Computed values

[LDA] SnSeTe in P-3m1, +3% equibiaxial strain in (0001) (remark: doubtful: it relaxed to a cell whose proportions differ from the given one's by over 8%; without LO-TO splitting): maximum zone-center phonon frequency (no LO-TO splitting) = 174 cm⁻¹
[MACE-MPA-0 (machine-learned potential)] YbNi2Si2 in I4/mmm, +1.5% biaxial strain in the (100) plane: ΔE vs. the undeformed cell = 4.441 meV/atom, half-trace of the in-plane stress tensor (compression negative) = 3.045 GPa
[r²SCAN+SOC] Rb2LiBi in Cmcm: average volume per atom = 41.6 Å³ per atom
[LDA] InAl2B2As5 in Imm2: average volume per atom = 19.0 Å³ per atom
[LDA] WMoRuNi in Pmm2: formation energy = 0.03 eV per atom
[PBEsol] Ba2Au4ZnGaIn2 in C222: formation energy = -0.52 eV per atom
[r2SCAN] RbKAu2C4 in P-4m2: computed Eg = 2.23 eV
[HSE06] ZrCo2Sn in I4/mmm: average volume per atom = 15.6 Å³ per atom; vs expt.: ZrCo2Sn (Fm-3m): volume 15.13 Å³/atom (diffraction)
[MACE-MPA-0 (machine-learned potential)] PdP2O6 in Pmna: average volume per atom = 15.3 Å³ per atom; vs expt.: volume 13.41 Å³/atom (diffraction)
[HSEsol] ZrTa2TiSi2 in Cm: D(E) averaged from about 0.2 eV below to about 0.2 eV above EF = 0.472 states/eV per atom
[r2SCAN] Mg4TaNbN6 in Cm, at a pressure of 7.5 GPa: average volume per atom = 11.7 Å³ per atom
[HSE06] ScNiGa5 in P4/mmm: average volume per atom = 16.1 Å³ per atom
[r²SCANh+SOC] MgZnIn4O8 in F-43m, -2.25% uniaxial strain along [111]: computed Eg = 3.05 eV
[r2SCAN] MoCu2Al in P63/mmc: net magnetization = 0.31 μB/atom
[PBEsol] Sr2SnPbSi in Pm, (010)-plane biaxial strain: +2.4%, cell clamped out of plane (remark: without LO-TO splitting): maximum zone-center phonon frequency (no LO-TO splitting) = 265 cm⁻¹
[AM05] ZrCoNiSi2 in I-4m2, uniaxial strain ∥ [001]: +1%: average volume per atom = 13.2 Å³ per atom
[PET-OMAD-S (machine-learned potential)] W3MoSi8 in P4/mmm: average volume per atom = 13.4 Å³ per atom
[r2SCAN] Ti4SeS in P-6m2: computed Eg = 0.00 eV
[PET-OMat-S (machine-learned potential)] InGaAl4N6 in Cm: average volume per atom = 11.6 Å³ per atom
[r2SCAN] Ca2MgZn3 in R-3m: average volume per atom = 21.5 Å³ per atom
[WC] Ba2Sr2Ti2Se5S3 in P1 (remark: doubtful: it includes the strain energy of another functional's geometry): alloy formation enthalpy from the P21/m parent compounds BaSrTiS4 and BaSrTiSe4 = 0.750 meV/atom
[PBEsol] Ca2TeO in P4/mmm: average volume per atom = 24.0 Å³ per atom
[MACE-MPA-0 (machine-learned potential)] CaFeCoSiP in Imm2: highest phonon frequency at q = 0 for the cell used in the calculation = 370.5 cm⁻¹, alloy formation enthalpy from the I4mm parent compounds CaCo2SiP and CaFe2SiP = -13.03 meV/atom
[PBEsol] Sc2Co4BCSi2 in Amm2: D(E) averaged from about 0.2 eV below to about 0.2 eV above EF = 0.439 states/eV per atom
[LAK] NbTiMo2 in F-43m, keeping the NbWMo2 lattice: D(E) averaged from about 0.2 eV below to about 0.2 eV above EF = 1.156 states/eV per atom, avg. Fermi velocity vF = 4.859 10⁵ m/s
[PET-OMat-S (machine-learned potential)] cubic GaAs, uniaxial strain ∥ [001]: +4.5%: ΔE vs. the undeformed cell = 11.36 meV/atom, axial stress under uniaxial loading (tensile positive) = 3.447 GPa
[PBEsol] Ba5Sb4 in Cmce: average volume per atom = 39.4 Å³ per atom
[HSE06] BaMn2Bi2 in I4/mmm, at a pressure of 2 GPa: computed Eg = 0.56 eV
[PBEsol] CaBi2O4 in C2/m (remark: without LO-TO splitting): maximum zone-center phonon frequency (no LO-TO splitting) = 495 cm⁻¹
[BEEF-vdW] V5RuSi2 in P-4m2: formation energy = -0.57 eV per atom
[PBEsol] Cs2SnCl4Br2 in C2/m (remark: doubtful): directionally averaged hole effective mass (harmonic mean) = 2.012 m₀
[rev-vdW-DF2] IrB in P6_3/mmc: average volume per atom = 10.5 Å³ per atom